Calculated properties

Formula  Space group  System  Theory  Result  observed
monoclinic Y2O3  C2/m  -  PBE  mass density 5.366 g cm⁻³; mean nearest-neighbour distance 2.243 angstrom; unit-cell edge length a 14.06 angstrom; length of lattice vector b 3.502 angstrom; cell length c 8.656 angstrom; conventional unit cell angle β 100.4 deg  density = 5.41 g/cm³ (monoclinic, theoretical (X-ray) density), a = 13.892, b = 3.494, c = 8.614 Å (synchrotron powder XRD, on the paper's own axes)
In7AlAs8  Pmm2, no. 25  -  PBEsol  mass density 5.391 g cm⁻³; mean nearest-neighbour distance 2.590 angstrom; unit-cell edge length a 4.270 angstrom; length of lattice vector b 8.553 angstrom; cell length c 12.06 angstrom; average Al-site bond length (4 nearest neighbors) 2.502 angstrom  -
LiSrGaP2  I-4m2, no. 119  -  PBEsol  mass density 3.923 g cm⁻³; mean nearest-neighbour distance 2.599 angstrom; unit-cell edge length a 3.885 angstrom; cell length c 12.69 angstrom; average Sr-site bond length (8 nearest neighbors) 3.226 angstrom  -
Sn4PbGeS6  C2/m, no. 12  -  r²SCAN  mass density 5.313 g cm⁻³; mean nearest-neighbour distance 2.683 angstrom; unit-cell edge length a 21.10 angstrom; length of lattice vector b 4.073 angstrom; cell length c 7.333 angstrom; conventional unit cell angle β 110.0 deg  -
Mo  Im-3m, no. 229  initial space group Fmmm, No. 69  PBEsol  mass density 10.39 g cm⁻³; mean nearest-neighbour distance 2.710 angstrom; unit-cell edge length a 3.130 angstrom; shortest interatomic distance involving Mo 2.710 angstrom  density = 10.22 g/cm³ (bcc, 293 K), a = 3.15 Å
Hg8S7Se  P3m1  -  PBEsol  mass density 7.606 g cm⁻³; mean nearest-neighbour distance 2.557 angstrom; unit-cell edge length a 4.190 angstrom; cell length c 27.40 angstrom; average Hg-site bond length (4 nearest neighbors) 2.567 angstrom  -
SiGa  F-43m  -  r²SCAN  mass density 3.704 g cm⁻³; unit-cell edge length a 5.597 angstrom  -
pyrite-type PtSb2  -  -  PBEsol  mass density 10.82 g cm⁻³; mean nearest-neighbour distance 2.676 angstrom; unit-cell edge length a 6.458 angstrom; average Pt-site bond length (6 nearest neighbors) 2.676 angstrom  density = 10.964 g/cm³ (300 K), a = 6.43 Å (powder X-ray diffraction with silicon standard)
SnCd7S2Se6  P4mm, no. 99  -  rev-vdW-DF2  mass density 6.529 g cm⁻³; mean nearest-neighbour distance 2.799 angstrom; unit-cell edge length a 4.016 angstrom; cell length c 22.77 angstrom; average Cd-site bond length (3 nearest neighbors) 2.822 angstrom  -
WNbSe2Te2  P3m1, no. 156  -  rev-vdW-DF2  mass density 8.106 g cm⁻³; mean nearest-neighbour distance 2.644 angstrom; unit-cell edge length a 3.488 angstrom; cell length c 13.41 angstrom; average Nb-site bond length (6 nearest neighbors) 2.694 angstrom  -
AlSb  F-43m  -1.6% uniaxial strain along [110]  PBEsol  mass density 4.266 g cm⁻³; mean nearest-neighbour distance 2.654 angstrom; shortest Al–X distance (X in the first shell) 2.654 angstrom; longest Al bond length in the first coordination shell 2.665 angstrom; average transverse strain 0.413 %  unstrained AlSb (F-43m): density = 4.26 g/cm³ (300 K)
WTaS3Se  Pm  -  PBE+D3(BJ)  mass density 7.965 g cm⁻³; mean nearest-neighbour distance 2.443 angstrom; unit-cell edge length a 5.652 angstrom; length of lattice vector b 3.263 angstrom; cell length c 12.21 angstrom; conventional unit cell angle β 90.12 deg  -
YGa2AlO6  R3  -  PBE  mass density 5.508 g cm⁻³; mean nearest-neighbour distance 1.964 angstrom; unit-cell edge length a 5.212 angstrom; cell length c 13.51 angstrom; average Y-site bond length (6 nearest neighbors) 2.305 angstrom  -
Ge2ZrTiO6  P4mm, no. 99  -  PBEsol  mass density 4.871 g cm⁻³; mean nearest-neighbour distance 1.946 angstrom; unit-cell edge length a 5.420 angstrom; cell length c 4.414 angstrom; shortest interatomic distance involving Ti 1.707 angstrom  -
HfNbCo2Si2  Pmc21, no. 26  -  PBE  mass density 8.861 g cm⁻³; mean nearest-neighbour distance 2.425 angstrom; unit-cell edge length a 3.733 angstrom; length of lattice vector b 7.094 angstrom; cell length c 6.303 angstrom; average Nb-site bond length (16 nearest neighbors) 2.928 angstrom  -
Hg2SeTe  P4/mmm, no. 123  -  PBEsol  mass density 10.04 g cm⁻³; mean nearest-neighbour distance 2.927 angstrom; unit-cell edge length a 4.139 angstrom; cell length c 5.869 angstrom; average Hg-site bond length (6 nearest neighbors) 2.929 angstrom  -
MgPtMnO4  Imma, no. 74  AFM, alternating (110) planes  PBEsol  mass density 7.059 g cm⁻³; mean nearest-neighbour distance 1.958 angstrom  -
PtCo2Ni  P4/mmm, no. 123  -  PBE  mass density 12.62 g cm⁻³; mean nearest-neighbour distance 2.565 angstrom; unit-cell edge length a 3.628 angstrom; cell length c 3.714 angstrom; average Pt-site bond length (12 nearest neighbors) 2.586 angstrom  -
RhPt2Ni  P3m1  -  PBE  mass density 15.96 g cm⁻³; mean nearest-neighbour distance 2.625 angstrom; unit-cell edge length a 2.730 angstrom; cell length c 8.896 angstrom; average Pt-site bond length (12 nearest neighbors) 2.772 angstrom  -
La2ScYO6  P4/mmm, no. 123  -  LDA  mass density 6.079 g cm⁻³; mean nearest-neighbour distance 2.188 angstrom; unit-cell edge length a 4.116 angstrom; cell length c 8.184 angstrom; average Y-site bond length (6 nearest neighbors) 2.082 angstrom  -
YGaAl2O6  R3, no. 146  -  PBE  mass density 4.957 g cm⁻³; mean nearest-neighbour distance 1.950 angstrom  -
TaAsO  P21/c, no. 14  -  PBEsol  mass density 9.889 g cm⁻³; mean nearest-neighbour distance 2.210 angstrom; unit-cell edge length a 6.091 angstrom; length of lattice vector b 5.643 angstrom; cell length c 5.391 angstrom; conventional unit cell angle β 99.81 deg  -
ReMoS4  P-6m2, no. 187  -  PBE+D3(BJ)  mass density 6.681 g cm⁻³; mean nearest-neighbour distance 2.398 angstrom; unit-cell edge length a 3.139 angstrom; cell length c 11.96 angstrom; average Re-site bond length (6 nearest neighbors) 2.397 angstrom  -
Sc3GaN4  Pm  -  PBE  mass density 4.133 g cm⁻³; mean nearest-neighbour distance 2.080 angstrom; unit-cell edge length a 4.544 angstrom; length of lattice vector b 3.622 angstrom; cell length c 6.363 angstrom; conventional unit cell angle β 90.02 deg  -
Ag3Ni3Sn2  P-4m2, no. 115  -  PBEsol  mass density 10.13 g cm⁻³; mean nearest-neighbour distance 2.660 angstrom; unit-cell edge length a 4.278 angstrom; cell length c 6.605 angstrom; average Ni-site bond length (12 nearest neighbors) 2.797 angstrom  -
L12 PtFe3  -  -  PBEsol  mass density 12.15 g cm⁻³; mean nearest-neighbour distance 2.597 angstrom; unit-cell edge length a 3.673 angstrom; average Fe-site bond length (12 nearest neighbors) 2.597 angstrom  a = 3.727 Å (Cu3Au type (L1_2))
NbReS3Se  P3m1, no. 156  -  PBE+D3(BJ)  mass density 6.834 g cm⁻³; mean nearest-neighbour distance 2.445 angstrom; unit-cell edge length a 3.287 angstrom; cell length c 11.79 angstrom; average Nb-site bond length (6 nearest neighbors) 2.512 angstrom  -
Pb3Si4C5Ge2  Cm, no. 8  -  PBEsol  mass density 6.672 g cm⁻³; mean nearest-neighbour distance 2.066 angstrom; length of lattice vector b 3.159 angstrom; cell length c 10.29 angstrom; conventional unit cell angle β 99.58 deg; average Pb-site bond length (first coordination sphere) 2.632 angstrom  -
Ga2AlP3  P3m1, no. 156  -  PBE  mass density 3.440 g cm⁻³; mean nearest-neighbour distance 2.382 angstrom; unit-cell edge length a 3.894 angstrom; cell length c 9.535 angstrom; average P-site bond length (4 nearest neighbors) 2.384 angstrom  -
ZrNbGe2  Immm, no. 71  -  PBEsol  mass density 7.809 g cm⁻³; mean nearest-neighbour distance 2.676 angstrom; unit-cell edge length a 3.772 angstrom; length of lattice vector b 4.859 angstrom; cell length c 7.644 angstrom; average Nb-site bond length (10 nearest neighbors) 2.918 angstrom  -
BAs  P63/mmc  -  rev-vdW-DF2  mass density 3.902 g cm⁻³; mean nearest-neighbour distance 1.949 angstrom; unit-cell edge length a 3.375 angstrom; average As-site bond length (3 nearest neighbors) 1.949 angstrom  BAs (F-43m): density = 5.22 g/cm³
CaMnN2  P63/mmc, no. 194  AFM, alternating (10-10) planes  PBE  mass density 4.707 g cm⁻³; mean nearest-neighbour distance 2.139 angstrom  -